Computed values

| crystal | symmetry | case | theory | V/N [A^3/atom] | observed |
|---|---|---|---|---|---|
| Au2P2Se3S | P1, no. 1 | - | rVV10 | 24.1 | - |
| InAl4AsSb4 | R3m, no. 160 | -0.75% axial strain in the [11-20] direction | r²SCAN | 29.1 | - |
| W3Nb | Cmcm, no. 63 | - | r²SCAN | 16.3 | - |
| SnSi2 | I-4m2, no. 119 | - | GFN1-xTB (tight binding) | 25.1 | - |
| SrSiN2 | Cmce, no. 64 | - | MS-PBEl | 14.1 | SrSiN2 (P21/c): volume = 13.81 Å³/atom (diffraction) |
| t-HfO2 | - | pressure: 7.5 GPa | LDA | 10.3 | HfO2 (P21/c) at ambient pressure: volume = 11.53 Å³/atom (diffraction) |
| Pb3Sn2S4Se | R3m, no. 160 | under biaxial strain of +1.6% in the (0001) plane | r²SCAN | 26.7 | - |
| NaLi2AgI4 | I-42m, no. 121 | -4.5% axial strain in the [110] direction | MACE-MPA-0 (machine-learned potential) | 36.9 | - |
| TiMoPtCu | Pmmm | - | WC | 14.2 | - |
| CdZnSSe | Pmm2 | - | PBEsol | 23.4 | - |
| V6Mo3ZnSn2 | Immm, no. 71 | - | MACE-MPA-0 (machine-learned potential) | 15.0 | - |
| LuMoO4Cl | P-1, no. 2 | - | HSE06 | 16.9 | - |